DFT results

When NaSbTe$_{2}$ (P4/mmm, No. 123) is calculated with PBE+D3(BJ), the E − E(P3m1) is -114.0 meV per atom.
When AlGa$_{2}$As$_{3}$ (Imm2, No. 44) (+2% biaxial strain in the (001) plane, other dimensions held) is calculated with PBE0@PBE, the theoretical E$_{gap}$ is 1.9 eV.
We ran LDA on GaTa$_{4}$Te$_{4}$Se$_{4}$ (F$\bar{4}$3m, No. 216) and found that its theoretical E$_{gap}$ is 0.0 eV.
When FeCo (Cmmm, No. 65) (at 6 GPa) is calculated with PBEsol, the net spin moment is 2.1 Bohr magnetons per atom. When FeCo (Pm-3m) is measured, the net moment is 2.42 μB/atom (at room temperature, by vibrating sample magnetometry, on an annealed powder).
We ran PBE on TiBiLa$_{2}$O$_{6}$ (P4/mmm, No. 123) (at 8 GPa) and found that its lattice parameter a is 4.182 angstrom, its unit cell dimension c is 8.166 angstrom, its crystal density is 7.332 g/cm³, its average nearest-neighbor distance is 2.152 angstrom and its ⟨d⟩ from the Bi site to its 6 NNs is 2.137 angstrom.
We ran r²SCAN on PtCoB (Fmmm, No. 69) and found that its N(E) within ~0.2 eV of E$_{F}$ is 0.522 states/eV per atom, its spin polarisation in the vicinity of the Fermi level is -43.42 % and its highest spin magnetic moment among all atomic sites is 1.595 μ_B.
We ran MACE-MPA-0+D3(BJ) (machine-learned potential) on GaInP$_{2}$ (P3m1, No. 156) (-1.5% biaxial strain in the (0001) plane) and found that its energy relative to the unstrained structure is 5.001 meV per atom and its average in-plane stress (σ$_{xx}$ + σ$_{yy}$)/2 (tensile > 0) is -2.357 GPa.
When Sr2NbHfO6 (P4/mmm) (at 8 GPa) is calculated with r²SCAN, the theoretical E$_{gap}$ is 0.0 eV.